{"formula": "B1 niobium carbide", "xc": "RPBE", "cell volume per atom [Å^3/atom]": 11.4, "lab value": "volume = 11.16 Å³/atom (diffraction)"}
{"formula": "hexagonal tantalum diboride", "xc": "PBEsol", "cell volume per atom [Å^3/atom]": 9.0, "lab value": "volume = 8.93 Å³/atom (diffraction)"}
{"formula": "ordered GaSb0.25P0.75", "sg": "P-43m", "xc": "PET-OMAD-S (machine-learned potential)", "cell volume per atom [Å^3/atom]": 22.0}
{"formula": "NbIr3", "sg": "Pm-3m", "xc": "PBE", "cell volume per atom [Å^3/atom]": 15.1, "lab value": "volume = 14.75 Å³/atom (diffraction)"}
{"formula": "CaAl2C2", "sg": "P-3m1", "xc": "r2SCAN", "cell volume per atom [Å^3/atom]": 13.0}
{"formula": "platinum(II) sulfide", "sg": "P42/mmc", "case": "uniaxially strained by -1.5% along [001]", "xc": "PET-OMat-S (machine-learned potential)", "cell volume per atom [Å^3/atom]": 19.0, "lab value": "unstrained PtS (P42/mmc): volume = 18.36 Å³/atom (diffraction)"}
{"formula": "TiNiSi", "sg": "F-43m", "xc": "LDA", "cell volume per atom [Å^3/atom]": 13.6, "lab value": "TiNiSi (Pnma): volume = 13.19 Å³/atom (diffraction)"}
{"formula": "wurtzite zinc sulfide", "case": "uniaxially strained by +1.6% along [0001]", "xc": "PBE", "cell volume per atom [Å^3/atom]": 20.4, "lab value": "unstrained ZnS (P63mc): volume = 19.81 Å³/atom (diffraction)"}
{"formula": "ordered Nb0.5Ta0.5Mo", "sg": "Fm-3m", "xc": "PET-OMAD-S (machine-learned potential)", "cell volume per atom [Å^3/atom]": 16.3}
{"formula": "KYS2", "sg": "R-3m", "xc": "LDA", "cell volume per atom [Å^3/atom]": 24.0, "lab value": "volume = 25.54 Å³/atom (293 K, diffraction)"}
{"formula": "Na4H3I", "sg": "Pm-3m", "xc": "LDA", "cell volume per atom [Å^3/atom]": 21.1}
{"formula": "PbSb2O6-type strontium metaantimonate", "xc": "PBE", "cell volume per atom [Å^3/atom]": 15.1, "lab value": "volume = 14.35 Å³/atom (294 K, diffraction)"}
{"formula": "SrAg2Si2", "sg": "I4/mmm", "xc": "LDA", "cell volume per atom [Å^3/atom]": 18.9, "lab value": "volume = 20.11 Å³/atom (diffraction)"}
{"formula": "ordered Sc0.5Al0.5N", "sg": "P-4m2", "xc": "r2SCAN+rVV10", "cell volume per atom [Å^3/atom]": 12.3}
{"formula": "V", "sg": "Im-3m", "xc": "r2SCAN", "cell volume per atom [Å^3/atom]": 13.3, "lab value": "volume = 13.85 Å³/atom (diffraction)"}
{"formula": "RhPtNiAl3", "sg": "P4mm", "xc": "PET-OMat-S (machine-learned potential)", "cell volume per atom [Å^3/atom]": 13.4}
{"formula": "B2 ruthenium aluminide", "case": "P = 6 GPa", "xc": "PBEsol", "cell volume per atom [Å^3/atom]": 12.8, "lab value": "RuAl (Pm-3m) at ambient pressure: volume = 13.39 Å³/atom (diffraction)"}
{"formula": "alpha-titanium", "sg": "P63/mmc", "case": "P = 1.5 GPa", "xc": "MEAM (force field)", "cell volume per atom [Å^3/atom]": 17.1, "lab value": "Ti (P63/mmc) at ambient pressure: volume = 17.64 Å³/atom (diffraction)"}
{"formula": "chalcopyrite zinc germanium phosphide", "sg": "I-42d", "xc": "LDA", "cell volume per atom [Å^3/atom]": 19.2, "lab value": "volume = 20.05 Å³/atom (diffraction)"}
{"formula": "w-boron nitride", "sg": "P63mc", "case": "(10-10) biaxial strain, ε = -1%", "xc": "PBEsol", "cell volume per atom [Å^3/atom]": 5.8, "lab value": "unstrained BN (F-43m): volume = 5.91 Å³/atom (diffraction)"}
{"formula": "ordered Mg0.5Zn0.5O", "sg": "P3m1", "xc": "rigid-ion Morse (force field)", "cell volume per atom [Å^3/atom]": 11.8}
{"formula": "tungsten", "xc": "PBE", "cell volume per atom [Å^3/atom]": 16.1, "lab value": "volume = 15.85 Å³/atom (298 K, diffraction)"}
{"formula": "AlCu3", "sg": "P-6m2", "xc": "EAM (force field)", "cell volume per atom [Å^3/atom]": 13.0}
{"formula": "L12 Pt3In", "xc": "PBEsol", "cell volume per atom [Å^3/atom]": 15.9, "lab value": "volume = 15.86 Å³/atom (diffraction)"}